DFT results

Within r2SCAN0, kesterite Cu2ZnGeS4 (I-4) is found to have a calculated VBM–CBM gap of 3.05 eV. Experiment gives it a band gap of 2.25 eV (single crystal, spectroscopic ellipsometry at room temperature).
Within HSE06+D3, CeRhAs (Pnma) is found to have a calculated VBM–CBM gap of 0.00 eV.
Within B3LYP, α-CsCl (Pm-3m) (on the r2SCAN+rVV10 structure) is found to have a calculated VBM–CBM gap of 7.04 eV. Measurements on it find a band gap of 8.4 eV (approximate, exciton absorption not clearly separated, optical absorption).
LBO (LBO) (geometry optimized with r2SCAN) was studied in QSGW with the vertex, where its calculated VBM–CBM gap equals 11.22 eV. When it is measured, the band gap is 7.78 eV (298 K, direct).